Calculated properties

HfNb2N3 (P2/m) | r²SCAN | formation energy -1.45 eV per atom
Cd$_3$HgSe$_4$ (P-43m) | HSEsol | theoretical smallest direct gap 0.979 eV
Sc$_3$AlN$_4$ (R-3m) | DFT-LDA (remark: doubtful: the gap is so narrow that the bands may be crossed or inverted) | theoretical band gap 0.05 eV
CuInNF (P3m1) | MS2 | formation energy -0.35 eV per atom
LiH (Fm-3m), -1.6% [111] uniaxial strain | PBEsol+D3(BJ) | theoretical band gap 2.65 eV
In$_3$AlN$_4$ (R3m), ε$_{biax}$ = +0.8% in the (0001) plane | GGA-PBE | volume 14.9 Å³ per atom
GaTaAs2Br2 (Pm) | rev-vdW-DF2 | theoretical band gap 0.32 eV
Pb$_2$ZrTiO$_6$ (Pmm2) | GGA-PBEsol | lattice constant a 4.007 Å | lattice constant b 7.932 Å | lattice constant c 4.274 Å | density 7.938 g/cm³ | mean distance to the nearest neighbour 2.032 Å | shortest distance from Pb to its first shell of neighbours 2.471 Å
1T-RhTe$_2$ (P-3m1) | GGA-PBE | volume 24.8 Å³ per atom [experiment: RhTe2 (Pa-3): volume 22.27 Å³/atom (diffraction)]
Ta$_2$Nb$_3$N$_5$ (P-6m2), ε$_{biax}$ = +0.8% in the (0001) plane | GGA-PBEsol | lattice constant a 2.954 Å | lattice constant c 14.28 Å | density 10.94 g/cm³ | mean distance to the nearest neighbour 2.222 Å | shortest distance from Nb to its first shell of neighbours 2.222 Å | longest distance from Nb to its first shell of neighbours 2.230 Å
IrNiCu (Fmm2) | PET-OMat-S (machine-learned potential) | lowest optical phonon at the zone centre (negative if imaginary) -93.43 cm⁻¹
Ca2Mn2N (P4/mmm) | GGA-PBE | density of states within about 0.4 eV of the Fermi level 0.799 states/eV per atom